{"formula": "rhombohedral Cs3MoO3H3", "sg": "R3", "xc": "DFT-HSE06", "calculated band gap [eV]": 4.1}
{"formula": "trigonal Ni2In3", "sg": "P-3m1", "case": "+2.4% uniaxial strain along [0001], other dimensions held", "xc": "DFT-PBEsol", "remark": "doubtful", "energy relative to the unstrained cell [meV/atom]": 6.034}
{"formula": "rhombohedral TlCoF6", "sg": "R-3", "xc": "PET-OMat-S (machine-learned potential)", "bulk modulus [GPa]": 24}
{"formula": "rhombohedral C3H12GaN", "sg": "R3m", "xc": "DFT (LDA)", "volume [Å³/atom]": 8, "measured": "volume = 9.78 Å³/atom (150 K, diffraction)"}